Calculated properties

crystal & symmetry & case & experimental value & theory & remark & top zone-centre optical mode [cm-1] \\
\hline
ruthenium cobalt silicide (RuCo2Si3) & P4/mmm & - & - & DFT (PBEsol) & without LO-TO splitting & 446 \\
Sr2AlAsO6 & Fm-3m & +1% uniaxial strain along [111] & - & DFT (PBEsol) & without LO-TO splitting & 781 \\
cesium potassium telluride (CsKTe) & P42/mmc & - & - & PBEsol+D3(BJ) & without LO-TO splitting & 114 \\
Li3Sc3Ag3Al2Ga & Imm2 & +1% biaxial strain in the (001) plane, other dimensions held & - & DFT (PBEsol) & without LO-TO splitting & 391 \\
Cd3HgS3Se & P3m1 & - & - & DFT (PBEsol) & without LO-TO splitting & 286 \\
Cu3Ir4Pb2 intermetallic & P-3m1 & - & - & DFT (r2SCAN) & without LO-TO splitting & 213 \\
Mo2Ru4AgAl intermetallic & R-3m & -3.6% uniaxial strain along [0001] & - & PET-OMat-S (machine-learned potential) & without LO-TO splitting & 394 \\
Mg2ScWS3O3 & P1 & - & - & PET-OMAD-S (machine-learned potential) & without LO-TO splitting & 868 \\
Pt2Ge2TeS & P21 & at 5 GPa & - & PET-OMAD-S (machine-learned potential) & without LO-TO splitting & 309 \\
palladium boride (PdB) & I4/mmm & - & - & hybrid DFT (HSE06) & without LO-TO splitting & 967 \\
cesium zinc antimonide (Cs4ZnSb2) & R-3m & on the lattice of Fr4ZnSb2 & - & DFT (PBEsol) & without LO-TO splitting & 272 \\
Ni2Al intermetallic & I4/mmm & on the lattice of Pt2Al & - & DFT (PBEsol) & without LO-TO splitting & 203 \\
4H-germanium & - & -0.8% uniaxial strain along [11-20] & unstrained Ge (diamond, Fd-3m): highest zone-centre phonon = 300.7 cm⁻¹ (single crystal, 298 K, Raman scattering) & GFN1-xTB (tight binding) & without LO-TO splitting & 231 \\
gallium tin antimonide (GaSnSb) & P-3m1 & -3% uniaxial strain along [1-100] & - & MACE-MPA-0 (machine-learned potential) & without LO-TO splitting & 206 \\
calcium bismuth oxide (CaBiO3) & R3 & - & - & r2SCAN+D3(BJ)-ATM & without LO-TO splitting & 598 \\
magnesium indium niobium oxide (Mg2InNbO6) & R3 & - & - & MACE-MPA-0 (machine-learned potential) & without LO-TO splitting & 715 \\
B2Al4AsSb5 & P3m1 & - & - & DFT (PBEsol) & without LO-TO splitting & 540 \\
iron aluminum silicide (Fe5Al4Si) & P4/mmm & +3% biaxial strain in the (110) plane, other dimensions held & - & PET-OMat-S (machine-learned potential) & without LO-TO splitting & 325 \\
zinc silicon nitride (ZnSiN2) & R3m & at 3 GPa & - & DFT (PBEsol) & without LO-TO splitting & 1013 \\
Mg2La2Pd intermetallic & I4/mmm & +3% biaxial strain in the (001) plane & - & DFT (r2SCAN) & without LO-TO splitting & 208 \\
3R-molybdenum(IV) sulfide & - & at 4 GPa & MoS2 (P63/mmc) at ambient pressure: highest zone-centre phonon = 470 cm⁻¹ (300 K, infrared reflectivity) & vdW-DF-cx & without LO-TO splitting & 471 \\
PtAl4 intermetallic & I4/mmm & - & - & DFT (LDA) & without LO-TO splitting & 335 \\
paramontroseite vanadium(IV) oxide & - & +2% biaxial strain in the (001) plane, other dimensions held & unstrained VO2 (low-temperature phase, P21/c): highest zone-centre phonon = 710 cm⁻¹ (infrared-active, E perpendicular to a_m, infrared spectroscopy) & DFT (r2SCAN) & without LO-TO splitting & 595 \\
Mg4GaSn intermetallic & P4/mmm & - & - & hybrid DFT (HSE06) & without LO-TO splitting & 239 \\